Relaxed structures from a DFT study of interstitial Mn in SiC (F-43m)

They can include metastable forms, forms that only their symmetry keeps from distorting, and reference structures, such as a clean host or a free molecule. Many lattices were held, and may come from another functional.

A supercell with the defect (32 C, 1 Mn and 32 Si atoms, charge +2, net moment 5 μB), relaxed in r2SCAN:
65
Lattice="0 8.7081 0 -8.7081 0 0 0 0 8.7081" pbc="T T T"
Si -4.354 0 0.024
Si -6.524 2.185 0.007
Si -2.207 2.207 0.03
Si -4.354 4.354 0.007
Si 0 4.354 0.024
Si -6.501 6.501 0.03
Si -2.185 6.524 0.007
Si 0 0 0.159
C -7.602 1.106 1.115
C -3.27 1.09 1.093
C -5.441 3.267 1.09
C -1.09 3.27 1.093
C -7.618 5.438 1.093
C -3.267 5.441 1.09
C -5.438 7.618 1.093
C -1.106 7.602 1.116
Si -6.507 0 2.177
Si -2.202 0 2.177
Si -4.354 2.184 2.177
Si 0 2.202 2.177
Si -6.524 4.354 2.177
Si -2.184 4.354 2.177
Si -4.354 6.524 2.177
Si 0 6.507 2.177
C -1.106 1.106 3.238
C -7.602 7.602 3.238
C -5.438 1.09 3.261
C -7.618 3.27 3.261
C -3.267 3.267 3.264
C -5.441 5.441 3.264
C -1.09 5.438 3.261
C -3.27 7.618 3.261
Si 0 0 4.195
Si -4.354 0 4.329
Si -6.501 2.207 4.324
Si -2.185 2.185 4.346
Si -4.354 4.354 4.347
Si 0 4.354 4.329
Si -6.524 6.524 4.346
Si -2.207 6.501 4.324
C -7.579 1.129 5.402
C -3.293 1.106 5.425
C -5.438 3.27 5.441
C -1.106 3.293 5.425
C -7.602 5.415 5.425
C -3.27 5.438 5.441
C -5.416 7.602 5.425
C -1.129 7.579 5.402
Si -6.372 0 6.531
Si -2.336 0 6.531
Mn 0 0 6.531
Si -4.354 2.202 6.531
Si 0 2.336 6.531
Si -6.507 4.354 6.531
Si -2.202 4.354 6.531
Si 0 6.372 6.531
Si -4.354 6.507 6.531
C -5.415 1.106 7.637
C -7.602 3.293 7.637
C -3.27 3.27 7.621
C -5.438 5.438 7.621
C -1.106 5.415 7.637
C -3.293 7.602 7.637
C -1.129 1.129 7.66
C -7.579 7.579 7.66

A supercell with the defect (108 C, 1 Mn and 108 Si atoms, charge +2, net moment 5 μB), relaxed in r2SCAN:
217
Lattice="0 13.0622 0 -13.0622 0 0 0 0 13.0622" pbc="T T T"
Si -4.378 0.004 0.019
Si -10.875 2.187 0.01
Si -6.531 2.183 0.006
Si -2.213 2.213 0.036
Si -8.703 4.36 0.004
Si -4.364 4.364 0.007
Si -0.004 4.378 0.019
Si -10.879 6.531 0.006
Si -6.531 6.531 0.004
Si -2.183 6.531 0.006
Si -13.058 8.684 0.019
Si -8.698 8.698 0.007
Si -4.36 8.703 0.004
Si -10.849 10.849 0.037
Si -6.531 10.879 0.006
Si -2.188 10.874 0.011
Si -8.684 13.058 0.019
Si 0 0 0.167
C -11.956 1.107 1.121
C -7.613 1.091 1.096
C -3.274 1.088 1.097
C -9.794 3.268 1.091
C -5.444 3.268 1.091
C -1.088 3.274 1.097
C -11.971 5.449 1.096
C -7.619 5.444 1.091
C -3.268 5.444 1.092
C -9.794 7.618 1.091
C -5.444 7.618 1.091
C -1.092 7.613 1.097
C -11.974 9.788 1.097
C -7.618 9.794 1.092
C -3.269 9.793 1.092
C -9.788 11.974 1.097
C -5.449 11.971 1.097
C -1.107 11.955 1.121
Si -6.531 0 2.186
Si -2.196 0.004 2.201
Si -8.703 2.181 2.182
Si -4.364 2.184 2.187
Si -0.004 2.196 2.201
Si -10.881 4.36 2.182
Si -6.532 4.358 2.181
Si -2.184 4.364 2.187
Si -8.704 6.53 2.181
Si -4.358 6.532 2.181
Si 0 6.531 2.186
Si -10.878 8.698 2.187
Si -6.53 8.704 2.181
Si -2.181 8.703 2.183
Si -13.058 10.866 2.201
Si -8.698 10.878 2.187
Si -4.36 10.881 2.183
Si -10.866 13.058 2.201
C -9.789 1.091 3.272
C -5.445 1.089 3.268
C -1.091 1.09 3.269
C -11.971 3.273 3.272
C -7.619 3.268 3.267
C -3.268 3.268 3.267
C -9.794 5.444 3.267
C -5.444 5.443 3.267
C -1.09 5.445 3.268
C -11.973 7.617 3.268
C -7.619 7.619 3.267
C -3.268 7.618 3.267
C -9.794 9.794 3.267
C -5.444 9.794 3.267
C -1.092 9.789 3.272
C -11.972 11.971 3.269
C -7.617 11.972 3.268
C -3.273 11.971 3.272
Si -8.699 0 4.354
Si -4.363 0 4.354
Si 0 0 4.354
Si -10.879 2.183 4.354
Si -6.531 2.181 4.354
Si -2.183 2.183 4.354
Si -8.704 4.358 4.353
Si -4.358 4.358 4.355
Si 0 4.363 4.354
Si -10.881 6.531 4.354
Si -6.531 6.531 4.354
Si -2.181 6.531 4.354
Si -8.704 8.705 4.355
Si -4.358 8.704 4.353
Si 0 8.699 4.354
Si -10.879 10.879 4.354
Si -6.531 10.881 4.354
Si -2.183 10.879 4.354
C -11.972 1.091 5.439
C -7.617 1.09 5.44
C -3.273 1.091 5.436
C -9.794 3.268 5.441
C -5.444 3.268 5.442
C -1.091 3.273 5.436
C -11.973 5.445 5.44
C -7.619 5.443 5.442
C -3.268 5.444 5.442
C -9.794 7.618 5.442
C -5.444 7.619 5.442
C -1.09 7.617 5.44
C -11.971 9.789 5.436
C -7.619 9.794 5.442
C -3.268 9.794 5.442
C -9.789 11.971 5.436
C -5.445 11.972 5.44
C -1.091 11.971 5.439
Si -10.866 0.004 6.507
Si -6.531 0 6.522
Si -13.058 2.196 6.507
Si -8.698 2.184 6.521
Si -4.359 2.181 6.526
Si -10.878 4.364 6.521
Si -6.53 4.358 6.527
Si -2.181 4.36 6.526
Si -8.704 6.532 6.527
Si -4.358 6.53 6.527
Si 0 6.531 6.522
Si -10.881 8.703 6.526
Si -6.532 8.705 6.527
Si -2.184 8.698 6.521
Si -8.703 10.882 6.526
Si -4.364 10.878 6.521
Si -0.004 10.866 6.507
Si -2.196 13.058 6.507
C -9.788 1.088 7.611
C -5.449 1.091 7.612
C -1.107 1.107 7.587
C -11.974 3.274 7.611
C -7.618 3.268 7.617
C -3.268 3.268 7.617
C -9.794 5.444 7.617
C -5.444 5.444 7.617
C -1.091 5.449 7.612
C -11.971 7.613 7.612
C -7.619 7.618 7.617
C -3.268 7.618 7.617
C -9.794 9.794 7.617
C -5.444 9.794 7.617
C -1.088 9.788 7.611
C -11.955 11.956 7.587
C -7.613 11.971 7.612
C -3.274 11.974 7.611
Si 0.001 0.001 8.542
Si -8.684 0.004 8.689
Si -10.848 2.214 8.671
Si -6.531 2.183 8.702
Si -2.187 2.187 8.698
Si -13.058 4.378 8.689
Si -8.698 4.364 8.701
Si -4.359 4.36 8.704
Si -10.879 6.531 8.702
Si -6.531 6.531 8.704
Si -2.183 6.531 8.702
Si -8.703 8.703 8.704
Si -4.364 8.698 8.701
Si -0.004 8.684 8.689
Si -2.213 10.849 8.672
Si -10.875 10.875 8.698
Si -6.531 10.879 8.702
Si -4.378 13.058 8.689
C -11.931 1.131 9.754
C -7.616 1.091 9.795
C -3.298 1.107 9.779
C -9.788 3.274 9.797
C -5.449 3.273 9.794
C -1.107 3.298 9.778
C -11.972 5.446 9.795
C -7.617 5.445 9.796
C -3.273 5.449 9.794
C -9.789 7.613 9.794
C -5.445 7.617 9.796
C -1.091 7.616 9.795
C -11.956 9.764 9.779
C -7.613 9.789 9.794
C -3.274 9.788 9.797
C -1.131 11.931 9.755
C -9.764 11.956 9.778
C -5.446 11.971 9.795
Si -10.719 0 10.885
Si -6.531 0 10.885
Si -2.344 0 10.885
Mn 0 0 10.885
Si -8.684 2.196 10.881
Si -4.378 2.196 10.889
Si 0.001 2.344 10.885
Si -10.866 4.378 10.881
Si -6.531 4.363 10.885
Si -2.196 4.378 10.889
Si -8.699 6.531 10.885
Si -4.363 6.531 10.885
Si 0 6.531 10.885
Si -10.866 8.684 10.889
Si -6.531 8.699 10.885
Si -2.196 8.684 10.881
Si 0 10.718 10.885
Si -8.684 10.866 10.889
Si -4.378 10.866 10.881
C -9.764 1.107 11.992
C -5.446 1.09 11.976
C -1.131 1.13 12.016
C -11.955 3.298 11.992
C -7.613 3.273 11.976
C -3.274 3.274 11.973
C -9.789 5.449 11.976
C -5.445 5.445 11.975
C -1.091 5.446 11.976
C -11.972 7.616 11.976
C -7.617 7.617 11.975
C -3.273 7.613 11.977
C -9.788 9.788 11.973
C -5.449 9.789 11.977
C -1.107 9.764 11.992
C -11.932 11.931 12.016
C -7.616 11.971 11.976
C -3.298 11.955 11.992

A supercell with the defect (32 C, 1 Mn and 32 Si atoms, charge +2, net moment 5 μB), relaxed in HSE06 with r2SCAN's correction to the forces for the k-mesh:
65
Lattice="0 8.6873 0 -8.6873 0 0 0 0 8.6873" pbc="T T T"
Si -4.343 0.001 0.025
Si -6.507 2.18 0.007
Si -2.201 2.203 0.03
Si -8.686 4.344 0.025
Si -4.343 4.344 0.006
Si -6.484 6.486 0.03
Si -2.179 6.508 0.007
Si 0.001 0.001 0.163
C -7.584 1.103 1.116
C -3.264 1.086 1.092
C -5.429 3.258 1.088
C -1.089 3.262 1.092
C -7.601 5.424 1.092
C -3.26 5.427 1.088
C -5.425 7.599 1.092
C -1.105 7.582 1.116
Si -6.489 0.001 2.171
Si -2.197 0.001 2.171
Si -8.686 2.198 2.171
Si -4.343 2.179 2.171
Si -6.508 4.344 2.171
Si -2.177 4.344 2.171
Si -8.686 6.491 2.171
Si -4.343 6.51 2.171
C -1.105 1.103 3.23
C -7.584 7.582 3.23
C -5.426 1.086 3.254
C -7.601 3.262 3.254
C -3.26 3.258 3.257
C -5.429 5.427 3.257
C -1.089 5.424 3.254
C -3.264 7.599 3.254
Si -8.686 0.001 4.179
Si -4.343 0.001 4.317
Si -6.484 2.203 4.312
Si -2.179 2.18 4.335
Si -8.686 4.345 4.317
Si -4.343 4.344 4.336
Si -6.507 6.508 4.335
Si -2.201 6.486 4.312
C -7.561 1.126 5.39
C -3.287 1.103 5.413
C -5.426 3.262 5.429
C -1.105 3.285 5.412
C -7.584 5.4 5.413
C -3.264 5.424 5.429
C -5.402 7.582 5.413
C -1.128 7.56 5.39
Si -6.351 0.001 6.514
Si -2.334 0.001 6.515
Mn 0 0 6.516
Si -4.343 2.198 6.515
Si -8.686 2.336 6.514
Si -6.489 4.344 6.515
Si -2.197 4.344 6.515
Si 0.001 6.353 6.515
Si -4.343 6.491 6.515
C -5.402 1.103 7.621
C -1.128 1.126 7.643
C -7.584 3.285 7.621
C -3.264 3.262 7.604
C -5.425 5.424 7.604
C -1.105 5.4 7.621
C -7.562 7.56 7.643
C -3.287 7.582 7.621

A supercell with the defect (32 C, 1 Mn and 32 Si atoms, charge +2, net moment 5 μB), relaxed in PBEsol with r2SCAN's correction to the forces for the k-mesh:
65
Lattice="0 8.7165 0 -8.7165 0 0 0 0 8.7165" pbc="T T T"
Si -4.357 0.001 0.022
Si -6.529 2.187 0.006
Si -2.207 2.208 0.028
Si -8.715 4.359 0.022
Si -4.357 4.359 0.007
Si -6.508 6.51 0.028
Si -2.185 6.531 0.006
Si -8.715 0.001 0.153
C -7.61 1.107 1.116
C -3.274 1.09 1.095
C -5.447 3.269 1.092
C -1.091 3.272 1.095
C -7.627 5.443 1.095
C -3.271 5.446 1.092
C -5.445 7.625 1.095
C -1.108 7.608 1.117
Si -6.513 0.001 2.178
Si -2.201 0.001 2.178
Si -8.716 2.203 2.178
Si -4.357 2.187 2.179
Si -6.529 4.359 2.179
Si -2.186 4.359 2.178
Si -8.715 6.515 2.178
Si -4.357 6.53 2.178
C -1.108 1.106 3.244
C -7.61 7.608 3.244
C -5.445 1.089 3.266
C -7.627 3.272 3.266
C -3.271 3.269 3.268
C -5.447 5.445 3.268
C -1.091 5.443 3.266
C -3.274 7.625 3.266
Si 0.001 0.001 4.204
Si -4.357 0.001 4.334
Si -6.509 2.208 4.33
Si -8.716 4.359 4.334
Si -2.207 6.51 4.329
Si -2.185 2.187 4.35
Si -4.357 4.359 4.35
Si -6.529 6.531 4.35
C -7.594 1.123 5.415
C -3.295 1.107 5.431
C -5.445 3.272 5.448
C -1.108 3.294 5.431
C -7.61 5.421 5.431
C -3.274 5.443 5.448
C -5.423 7.608 5.431
C -1.126 7.591 5.413
Si -6.383 0.001 6.537
Si -2.332 0.001 6.536
Mn 0 -0.001 6.538
Si -4.357 2.203 6.537
Si 0.001 2.333 6.537
Si -6.513 4.359 6.537
Si -2.201 4.359 6.536
Si -8.715 6.385 6.536
Si -4.357 6.515 6.536
C -5.423 1.106 7.646
C -7.61 3.294 7.646
C -3.274 3.272 7.628
C -5.445 5.443 7.628
C -1.108 5.421 7.646
C -3.296 7.608 7.646
C -1.126 1.124 7.663
C -7.592 7.591 7.663
